Simulation summary

formula, space group, case, functional, remark, result, experiment
β-Mn2V2O7, C2/m, "(010) surface, 12.8 Å film", LDA, -, work function Φ 5.0 eV, -
eta2-CuAl, C2/m, -, PBEsol, -, density of states within about 0.2 eV of the Fermi energy 0.215 states/eV per atom, -
Pb2Si4C5Ge, Cm, -, RPBE, "doubtful: the cells may differ in a second way, such as a distortion that only some of them made, so their differences needn't come from the stated change", density of states within about 0.4 eV of the Fermi energy 0.202 states/eV per atom, -
Cd4SeTe3, Cm, -, SCAN, doubtful: it includes the strain energy of another functional's geometry, heat of formation -0.5 eV atom⁻¹, -
W2Nb2S5Se3, P3m1, -, LDA, doubtful, density of states within about 0.4 eV of the Fermi energy 0.368 states/eV per atom, -
delta-WN(11-20) slab, -, 11.4 Å film, PBEsol, -, mean nearest-neighbour (NN) spacing 2.132 Å; distance between the top and bottom atomic planes of the slab 9.803 Å; min. internuclear distance 2.084 Å, -
Mo2S3Se, Cm, -, PBE, doubtful: it includes the strain energy of another functional's geometry, heat of formation -0.8 eV atom⁻¹, -
beta-BaZn2As2, I4/mmm, -, PET-OMAD-S (machine-learned potential), -, average volume per atom 22 A^3/atom, BaZn2As2 (Pnma): volume 23.19 Å³/atom (diffraction)